First-principles data

Q: What does DFT (PBEsol) give for ordered Hf₀.₅Zr₀.₅ (space group #187) (biaxial ε_∥ = +1.5%, (0001) plane) (remark: without LO-TO splitting)?
A: The highest phonon wavenumber at q = 0 (without LO–TO splitting) is 138 cm^-1.

Task: estimate the SevenNet-0 (machine-learned potential) result for ordered Sn₀.₂₅Ge₀.₁₂₅Si₀.₆₂₅ (space group #111) (remark: without LO-TO splitting).
Answer: highest phonon wavenumber at q = 0 (without LO–TO splitting) 390 cm^-1

Task: estimate the DFT (PBE) result for TiMoRe2 (space group Fm-3m) (-3% biaxial strain in the (110) plane, other dimensions held) (remark: without LO-TO splitting).
Answer: highest phonon wavenumber at q = 0 (without LO–TO splitting) 314 cm^-1

Q: What does MACE-MPA-0+D3(BJ) (machine-learned potential) give for Al1 Ga1 O6 Sc2 (space group #146) (remark: without LO-TO splitting)?
A: The highest phonon wavenumber at q = 0 (without LO–TO splitting) is 677 cm^-1.

Task: estimate the DFT (PBEsol) result for hexagonal close-packed aluminum (biaxial ε_∥ = +0.5%, (0001) plane) (remark: without LO-TO splitting).
Answer: highest phonon wavenumber at q = 0 (without LO–TO splitting) 309 cm^-1

As measured, unstrained SiC (3-layer polytype, F-43m) has a highest zone-centre phonon of 795 cm⁻¹ (Raman).
Q: What does DFT (PBEsol) give for 4H-silicon carbide (uniaxial [0001] strain of -0.5%) (remark: without LO-TO splitting)?
A: The highest phonon wavenumber at q = 0 (without LO–TO splitting) is 917 cm^-1.

Task: estimate the DFT (PBEsol) result for Cd3SSe2 (space group I-4m2) (remark: without LO-TO splitting).
Answer: highest phonon wavenumber at q = 0 (without LO–TO splitting) 258 cm^-1

Q: What does PET-OMat-S (machine-learned potential) give for rammelsbergite (nickel diarsenide) (space group #58) (uniaxial [010] strain of +3.6%) (remark: without LO-TO splitting)?
A: The highest phonon wavenumber at q = 0 (without LO–TO splitting) is 266 cm^-1.

Task: estimate the PET-MAD-S 1.6 (machine-learned potential) result for Cu1 Ga1 S1 Te1 (space group #160) (uniaxial [0001] strain of +2%) (remark: without LO-TO splitting).
Answer: highest phonon wavenumber at q = 0 (without LO–TO splitting) 371 cm^-1

Task: estimate the DFT-LDA result for Ge1 In2 S1 Te3 (space group #160) (remark: without LO-TO splitting).
Answer: highest phonon wavenumber at q = 0 (without LO–TO splitting) 209 cm^-1

Task: estimate the MACE-MPA-0 (machine-learned potential) result for Ba1 Ca1 Cu2 O4 (space group #38) (remark: without LO-TO splitting).
Answer: highest phonon wavenumber at q = 0 (without LO–TO splitting) 616 cm^-1

Q: What does revPBE give for ordered CuTe₀.₅Se₀.₅ (space group #187) (biaxial ε_∥ = -3%, (0001) plane) (remark: without LO-TO splitting)?
A: The highest phonon wavenumber at q = 0 (without LO–TO splitting) is 155 cm^-1.